Calculated properties

crystal  symmetry  functional  remark  result  measured
Ga9Ir2Np3  I4/mmm  r2SCAN meta-GGA  -  largest atomic magnetic moment 3.73 Bohr magnetons; Js 0.00 T; magnitude of the spin polarisation of the Fermi-level density of states 0.0 %; energy change from FM to the most stable non-FM ordering -7 meV per magnetic atom  -
HfAgF6  C2/m  r2SCAN meta-GGA  -  largest atomic magnetic moment 0.65 Bohr magnetons  -
Cr2MnSe4  Fd-3m  HSE06 hybrid DFT  -  largest atomic magnetic moment 4.37 Bohr magnetons; Js 0.84 T; energy change from FM to the most stable non-FM ordering 38 meV per magnetic atom  -
FeY3C  Cmcm  DFT (PBE)  -  largest atomic magnetic moment 2.01 Bohr magnetons; Js 0.00 T; magnitude of the spin polarisation of the Fermi-level density of states 0.0 %; energy change from FM to the most stable non-FM ordering -23 meV per magnetic atom  -
L12 NiFe3  -  r2SCAN meta-GGA  -  largest atomic magnetic moment 2.94 Bohr magnetons; Js 2.29 T; magnitude of the spin polarisation of the Fermi-level density of states 74 %; energy change from FM to the most stable non-FM ordering 110 meV per magnetic atom  -
Cr2SeCl8  C2/m  r2SCAN+rVV10  -  largest atomic magnetic moment 2.71 Bohr magnetons; Js 0.00 T; energy change from FM to the most stable non-FM ordering -2 meV per magnetic atom  -
Cs2Sr9Te9  I4/mmm  r2SCAN+rVV10  -  largest atomic magnetic moment 0.05 Bohr magnetons; Js 0.01 T; magnitude of the spin polarisation of the Fermi-level density of states 60 %  -
iron orthovanadate  P21/c  r2SCAN+U  -  largest atomic magnetic moment 3.86 Bohr magnetons; Js 0.00 T; energy change from FM to the most stable non-FM ordering -14 meV per magnetic atom  FeVO4 (P-1): ordered moment = 4.51 μB (for Fe, the largest of three sites, along the ellipse's major axis, at 2 K, by neutron diffraction)
SnFe3  Pm-3m  r2SCAN meta-GGA  -  largest atomic magnetic moment 2.81 Bohr magnetons; Js 1.65 T; magnitude of the spin polarisation of the Fermi-level density of states 14 %; energy change from FM to the most stable non-FM ordering 152.1 meV per magnetic atom  SnFe3 (P63/mmc): ordered moment = 2.27 μB (single crystal, for Fe, 2 K, SQUID saturation magnetisation per Fe), saturation magnetisation = 1.48 T (300 K)
Ni2Cs3I7  Cm  r2SCAN+rVV10  -  largest atomic magnetic moment 1.44 Bohr magnetons; Js 0.00 T; energy change from FM to the most stable non-FM ordering -14 meV per magnetic atom  -
CeLi3As2  P-3m1  r2SCAN meta-GGA  the magnetic order is undecided  largest atomic magnetic moment 1.01 Bohr magnetons; Js 0.00 T  -
orthorhombic yttrium nickelate perovskite  -  r2SCAN meta-GGA  -  largest atomic magnetic moment 1.32 Bohr magnetons; Js 0.22 T; energy change from FM to the most stable non-FM ordering 11 meV per magnetic atom  YNiO3 (monoclinic distorted perovskite, insulating state, P21/c): ordered moment = 0.7 μB (powder, for Ni)
AlGaGd  P63/mmc  r2SCAN meta-GGA  -  largest atomic magnetic moment 7.21 Bohr magnetons; Js 0.00 T; magnitude of the spin polarisation of the Fermi-level density of states 0.0 %; energy change from FM to the most stable non-FM ordering -11 meV per magnetic atom  -
cobaltic fluoride  I4/m  r2SCAN+U  -  largest atomic magnetic moment 3.10 Bohr magnetons; Js 0.00 T; energy change from FM to the most stable non-FM ordering -182 meV per magnetic atom  CoF3 (R-3c): ordered moment = 4.4 μB (for Co, 4.2 K)
Mn3Cl8  R-3m  r2SCAN+rVV10  -  largest atomic magnetic moment 3.94 Bohr magnetons; Js 0.59 T; magnitude of the spin polarisation of the Fermi-level density of states 100 %; energy change from FM to the most stable non-FM ordering 13.3 meV per magnetic atom  -
Mn3Br5  Pm  r2SCAN+U  -  largest atomic magnetic moment 4.60 Bohr magnetons; Js 0.26 T; energy change from FM to the most stable non-FM ordering -103 meV per magnetic atom  -
SrPbMn2O6  Imma  r2SCAN+U  -  largest atomic magnetic moment 2.65 Bohr magnetons; Js 0.53 T; magnitude of the spin polarisation of the Fermi-level density of states 70 %; energy change from FM to the most stable non-FM ordering 32 meV per magnetic atom  -
Tl2MnVCl6  Fm-3m  r2SCAN meta-GGA  -  largest atomic magnetic moment 4.41 Bohr magnetons; Js 0.00 T; energy change from FM to the most stable non-FM ordering -1 meV per magnetic atom  -
CdFeF6  P-1  r2SCAN+U  -  largest atomic magnetic moment 3.35 Bohr magnetons; Js 0.43 T; energy change from FM to the most stable non-FM ordering 4 meV per magnetic atom  -
MoKrI3  P63/mmc  r2SCAN+rVV10  -  largest atomic magnetic moment 2.12 Bohr magnetons; Js 0.00 T; energy change from FM to the most stable non-FM ordering -183 meV per magnetic atom  -
Mn2KHS2  P4/mmm  r2SCAN meta-GGA  -  largest atomic magnetic moment 3.64 Bohr magnetons; Js 0.00 T; energy change from FM to the most stable non-FM ordering -373 meV per magnetic atom  -
Co3CuN  Pm-3m  r2SCAN meta-GGA  -  largest atomic magnetic moment 1.57 Bohr magnetons; Js 1.11 T; magnitude of the spin polarisation of the Fermi-level density of states 50 %; energy change from FM to the most stable non-FM ordering 78 meV per magnetic atom  -
CoFeZr2Sb2  I-42d  DFT (PBE)  -  largest atomic magnetic moment 1.12 Bohr magnetons; Js 0.10 T; magnitude of the spin polarisation of the Fermi-level density of states 99 %; energy change from FM to the most stable non-FM ordering 12 meV per magnetic atom  -
Pd5PtCu2  P4/nmm  r2SCAN meta-GGA  -  largest atomic magnetic moment 0.35 Bohr magnetons; Js 0.16 T; magnitude of the spin polarisation of the Fermi-level density of states 48 %; energy change from FM to the most stable non-FM ordering 6 meV per magnetic atom  -
MnPoBr6  R-3  r2SCAN+U+rVV10  the magnetic order is undecided  largest atomic magnetic moment 4.57 Bohr magnetons; Js 0.00 T; energy change from FM to the most stable non-FM ordering 0.0 meV per magnetic atom  -
BiIn5Np2  Pbam  r2SCAN meta-GGA  -  largest atomic magnetic moment 3.85 Bohr magnetons; Js 0.00 T; magnitude of the spin polarisation of the Fermi-level density of states 0.0 %; energy change from FM to the most stable non-FM ordering -226 meV per magnetic atom  -
Fe2Mn2Ba4O9  C2  r2SCAN meta-GGA  -  largest atomic magnetic moment 3.18 Bohr magnetons; Js 0.00 T; energy change from FM to the most stable non-FM ordering -23 meV per magnetic atom  -
IrMnSi  Pnma  DFT (PBE)  -  largest atomic magnetic moment 3.42 Bohr magnetons; Js 0.00 T; magnitude of the spin polarisation of the Fermi-level density of states 0.0 %; energy change from FM to the most stable non-FM ordering -30 meV per magnetic atom  ordered moment = 3.8 μB (for Mn, non-collinear cycloidal magnetic structure, neutron scattering)
CrMn3RbO8  P2/m  r2SCAN+rVV10  the magnetic order is undecided  largest atomic magnetic moment 2.50 Bohr magnetons; Js 0.37 T; energy change from FM to the most stable non-FM ordering -9 meV per magnetic atom  -
MnVOF5  P1  r2SCAN+U  -  largest atomic magnetic moment 4.10 Bohr magnetons; Js 0.60 T; energy change from FM to the most stable non-FM ordering 0.8 meV per magnetic atom  -
dicalcium ferrite  P21/m  r2SCAN+U  -  largest atomic magnetic moment 3.72 Bohr magnetons; Js 0.00 T; energy change from FM to the most stable non-FM ordering -331 meV per magnetic atom  Ca2Fe2O5 (Pnma): ordered moment = 4.5 μB (for Fe, 4.2 K)
In2FeMnO6  P-6m2  r2SCAN+U  -  largest atomic magnetic moment 3.85 Bohr magnetons; Js 0.00 T; energy change from FM to the most stable non-FM ordering -92 meV per magnetic atom  -